Simulation summary

Compound & Symmetry & Case & Method & Remark & Result & lab value \\
\hline
W2GeSi3 & Amm2 & (010) surface, 4.6 Å film & PBEsol & - & work function 4.7 eV & - \\
MoNi & P4/nmm & - & EAM (force field) & doubtful: it relaxed to a cell whose proportions differ from the given one's by over 8%; without LO-TO splitting & top optical phonon 234 cm-1 & - \\
EuGe2-type calcium disilicide & P$\bar{3}$m1 & - & PBEsol & - & lattice constant a 3.879 Å; lattice constant c 4.816 Å & a = 3.85, c = 5.2 Å (diffraction) \\
IrNiSi$_{2}$ & Pmm2 & - & MACE-MPA-0 (machine-learned potential) & - & bulk modulus 179 GPa & - \\